W5TiAl2 [P-4m2] / HSE06 / ΔE_f: -0.1 eV/atom
Ti2NiPd5 [I4/mmm, tetragonal] / PET-OMat-S (machine-learned potential) / ΔE_f: -0.6 eV/atom
Fr2Cu2TiTe4 [C222] / mBEEF / ΔE_f: -0.8 eV/atom
CsYZnSe3 [Cmcm, orthorhombic] / optB88-vdW (remark: doubtful: it includes the strain energy of another functional's geometry) / ΔE_f: -1.6 eV/atom
Hg2MgSe2Te [Immm, orthorhombic] / HSE06 / ΔE_f: -0.4 eV/atom
La2PtTe [R-3m, rhombohedral] / r²SCAN / ΔE_f: -1.5 eV/atom
Ti6PtAl [Pm-3] / HSE06 / ΔE_f: -0.5 eV/atom
Cd3Hg3Se2S4 [Cm, monoclinic] / r²SCAN / ΔE_f: -0.5 eV/atom
Pb3HgS3Te [Pmm2, orthorhombic] / HSE06 / ΔE_f: -0.4 eV/atom
Hf2PtNi [Amm2, orthorhombic] / LDA / ΔE_f: -0.8 eV/atom
Sn3TaC [Pm-3m] / SevenNet-l3i5 (machine-learned potential) / ΔE_f: 1.3 eV/atom
MgPt2In [P4/mmm] / r²SCAN / ΔE_f: -0.7 eV/atom
defect chalcopyrite zinc indium selenide / LDA / ΔE_f: -0.6 eV/atom
Nb2Ti3Ir [R-3m, rhombohedral] / revTPSS (remark: doubtful: it includes the strain energy of another functional's geometry) / ΔE_f: -0.3 eV/atom
Ti2PdN [R3m, rhombohedral] / r²SCAN / ΔE_f: -1.2 eV/atom
Mg2Y [I4/mmm, tetragonal] / PET-OMAD-S (machine-learned potential) (remark: doubtful: it relaxed to a cell whose proportions differ from the given one's by over 8%) / ΔE_f: -0.1 eV/atom [observed: Mg2Y (P63/mmc): formation enthalpy = -36.01 kJ/mol (calorimetry)]